Mg₃P₂ (magnesium phosphide) [Pn-3m, no. 224], ε_biax = +1.5% in the (111) plane by DFT-PBE → strain energy per atom 3.668 meV atom⁻¹, mean in-plane normal stress in the tension-positive convention 1.753 GPa
NaSc₂CuO₄ [C2/m, no. 12] by SevenNet-0 (machine-learned potential) → softest optical mode frequency at q = 0 (negative if unstable) -79.45 cm⁻¹
Cr₃Si (trichromium silicide) [Fm-3m, no. 225] by SevenNet-l3i5 (machine-learned potential) → isotropic shear modulus μ (Hill approximation) 55.14 GPa, polycrystalline Young's modulus (Hill) 152.7 GPa, elastic constant C11 257.2 GPa, elastic constant C12 201.5 GPa, elastic constant C44 86.90 GPa, polycrystalline Poisson's ratio ν (Hill average) 0.384; vs lab value: Cr3Si (Pm-3n): shear modulus 137 GPa, Young's modulus 342 GPa (single crystal, Voigt-Reuss mean of ultrasonic elastic constants), Poisson's ratio 0.286
In₅P₄As [I-4m2, no. 119], ε_biax = -1.5% in the (001) plane by DFT-PBE → a 4.185 Å, lattice parameter c 30.45 Å, calculated density 4.814 g/cm^3, nearest-neighbor distance averaged over all atoms 2.581 Å, shortest center-to-vertex distance in the In coordination polyhedron 2.574 Å, maximum first-shell bond length around indium 2.639 Å
In2PAs [R3m] by PET-OMat-S (machine-learned potential) → isotropic shear modulus μ (Hill approximation) 28.48 GPa, polycrystalline Young's modulus (Hill) 72.39 GPa, elastic constant C11 96.47 GPa, elastic constant C12 34.16 GPa, elastic constant C13 27.47 GPa, elastic constant C33 103.4 GPa
Hf₃Zr [Pmm2, no. 25], ε_biax = -2.4% in the (010) plane by DFT-PBEsol → DOS near EF (about ±0.2 eV) 0.866 states/eV per atom, Fermi velocity averaged over the Fermi surface 3.011 10⁵ m/s, strain energy per atom 16.08 meV atom⁻¹, mean in-plane normal stress in the tension-positive convention -4.939 GPa
Ti₄InAlO₂ [P-6m2, no. 187] by MACE-MPA-0 (machine-learned potential) → isotropic shear modulus μ (Hill approximation) 69.91 GPa, polycrystalline Young's modulus (Hill) 182.4 GPa, elastic constant C11 218.1 GPa, elastic constant C12 97.04 GPa, elastic constant C13 130.6 GPa, elastic constant C33 269.9 GPa
Hf₃Nb₅C₂N₆ [Amm2, no. 38], ε_biax = +1% in the (001) plane by PET-OMAD-S (machine-learned potential) → strain energy per atom 3.692 meV atom⁻¹, mean in-plane normal stress in the tension-positive convention 5.243 GPa
ZrTi₃O₈ [Cmmm, no. 65], ε_biax = -1.6% in the (010) plane by PET-OMat-S (machine-learned potential) → V/N 11 Å3/atom
BaSrHf₂O₆ [Fm-3m, no. 225], ε_biax = -1.2% in the (001) plane by HSE06@PBE → calculated band gap Eg 5.4 eV
GaVCSi [P3m1, no. 156] by PET-OMat-S (machine-learned potential) → elastic constant C44 23.45 GPa, polycrystalline Poisson's ratio ν (Hill average) 0.415, isotropic aggregate VP 5.435 km/s, speed of sound (shear waves, polycrystal) 2.075 km/s, elastic Debye temperature θD 283.7 K
W2SeTe3 [P3m1], +2.4% biaxial strain in the (0001) plane by HSEsol → calculated band gap Eg 0.7 eV
YB₆ (yttrium hexaboride) [Pm-3m, no. 221] by DFT-r2SCAN → E_f -0.5 eV atom⁻¹
Bi₂RuAlO₆ [P4/mmm, no. 123] by DFT-PBE → DOS near EF (about ±0.2 eV) 0.317 states/eV per atom, electron spin polarization in an energy window around EF -17.27 %, maximum local spin moment 0.738 μB
ReTe₂ (rhenium ditelluride) [Pa-3, no. 205] by rev-vdW-DF2 (remark: doubtful) → DOS near EF (about ±0.4 eV) 1.024 states/eV per atom
SmAgGa3 [I-4m2] by MACE-MPA-0 (machine-learned potential) → E_f -0.5 eV atom⁻¹